Calculations on Y4CPb2 (I4/mmm) with PBEsol yield a formation enthalpy of -0.65 eV atom⁻¹.
With PET-MAD-S 1.6 (machine-learned potential), we obtain for Ge6PbSi (I-4) (under biaxial strain of -0.75% in the (110) plane) a strain energy of 1.020 meV/atom and a mean in-plane stress σ∥ (positive = tensile) of -0.895 GPa.
With PBEsol, we obtain for AgBC4N4 (P-43m) an average electron effective mass of 2.76 m_e.
With PBEsol, we obtain for Ta4Ru2NiAl9 (P4mm) (-4.5% biaxial strain in the (001) plane) an electronic DOS in a window of about ±0.4 eV centered on the Fermi energy of 0.594 states/eV per atom, a strain energy of 41.44 meV/atom and a mean in-plane stress σ∥ (positive = tensile) of -10.94 GPa.
Calculations on LiC2S2 (C2/m) with HSE06 (remark: doubtful) yield an average electron effective mass of 0.77 m_e.
Calculations on Li2MgSiTe4 (I-42m) with LDA (remark: doubtful: it includes the strain energy of another functional's geometry) yield a formation enthalpy of -0.59 eV atom⁻¹.
Calculations on Mg3CoAu2 (P4/mmm) with PBEsol+DMFT yield a largest lasting magnetic moment of any d shell in the paramagnetic regime of 0.482 μ_B, an instantaneous d-shell moment (maximum over sites) of 1.368 μ_B and a quasiparticle mass enhancement factor m*/mb of 1.571.
Calculations on CCuNTe (P63mc) with LDA yield a c13 of 30.34 GPa, a c33 of 165.7 GPa, a c44 of 5.57 GPa, a polycrystalline Poisson's ratio ν (Hill average) of 0.380, a polycrystalline longitudinal sound velocity of 3.986 km/s and a polycrystalline shear wave velocity of 1.755 km/s.
Calculations on As2Fe2SeTe (P-1) with HSE06 yield an atomic volume of 16.6 Å³ per atom.
Experiment gives C10H24N2NiO6 (C2) at ambient pressure a volume of 8.98 Å³/atom (293 K, diffraction). With rVV10, we obtain for C10H24N2NiO6 (C2) (under 2 GPa pressure) an atomic volume of 7.7 Å³ per atom.
Calculations on BaK2Se4Si (I-42m) with HSEsol yield a calculated direct gap Eg,dir of 3.301 eV.
With r2SCAN, we obtain for ordered Ga0.75Al0.25As (Cm) an average electron effective mass of 0.09 m_e.